Calculated properties

Task: estimate the PET-OMAD-S (machine-learned potential) result for CoPdSbAs [#25] (+2.4% biaxial strain in the (001) plane, other dimensions held).
Answer: strain energy per atom 16.70 meV per atom and mean in-plane stress (negative in compression) 6.292 GPa

Task: estimate the PBEsol result for SnSi [#216] (-1.5% biaxial strain in the (111) plane).
Answer: volume 26.3 Å3/atom

Q: What does r2SCAN give for rock-salt InN [#225]?
A: The theoretical E_g is 0.42 eV.
As measured, InN (P63mc) has a band gap of 0.69 eV.

Q: What does PET-MAD-S 1.6 (machine-learned potential) give for Ga6SbPS4 [#12]?
A: The K_0 is 55 GPa.

Q: What does LAK give for SnSiGe2 [#160]?
A: The average DOS within approximately ±0.2 eV of the Fermi level is 0.013 states/eV per atom.

Task: estimate the PBEsol result for LaYAl2O6 [#123] (remark: without LO-TO splitting).
Answer: top zone-centre optical mode 784 cm^-1

Task: estimate the PBE result for Tb3Fe2GeSi [#57].
Answer: volume 19.7 Å3/atom

Task: estimate the MACE-MPA-0+D3(BJ) (machine-learned potential) result for TiSnS3Se [#156] (+0.8% biaxial strain in the (0001) plane) (remark: without LO-TO splitting).
Answer: top zone-centre optical mode 349 cm^-1

Q: What does MACE-MPA-0+D3(BJ) (machine-learned potential) give for Hf2ZrSi3N8 [#1] (+2% biaxial strain in the (010) plane)?
A: The strain energy per atom is 7.873 meV per atom and the mean in-plane stress (negative in compression) is 5.242 GPa.

Task: estimate the PBEsol+D3(BJ)-ATM result for KBaHfBiO6 [#216] (at 12 GPa) (remark: doubtful).
Answer: harmonic mean of the directional hole effective masses 1.268 m₀

Task: estimate the SevenNet-l3i5 (machine-learned potential) result for La2ScAlO6 [#123].
Answer: volume 12.3 Å3/atom

Task: estimate the RPBE result for rock-salt PbTe [Fm-3m].
Answer: volume 36.6 Å3/atom
Experimentally, PbTe (Fm-3m) has a volume of 29.18 Å³/atom (diffraction).

Task: estimate the PBE+U result for LaNiO3 [R-3c].
Answer: largest atomic spin magnetic moment 1.430 μ_B

Task: estimate the LAK result for zinc-blende ZnTe.
Answer: theoretical E_g 1.75 eV
In experiments on it, the band gap is 2.26 eV (cubic, 300 K).

Task: estimate the PET-OMat-S (machine-learned potential) result for NiAs-type CrTe [#194] (+1.8% shear strain between [1-100] and [0001]).
Answer: strain energy per atom 0.597 meV per atom and shear stress 0.473 GPa

Task: estimate the PBE result for NaCrWS4 [#10].
Answer: ρ 4.594 g cm⁻³, mean distance to the closest neighbouring atom 2.459 angstrom, lattice parameter along the a axis 5.747 angstrom, b 3.387 angstrom, unit-cell parameter c 7.419 angstrom and β angle of the conventional unit cell 104.4 degrees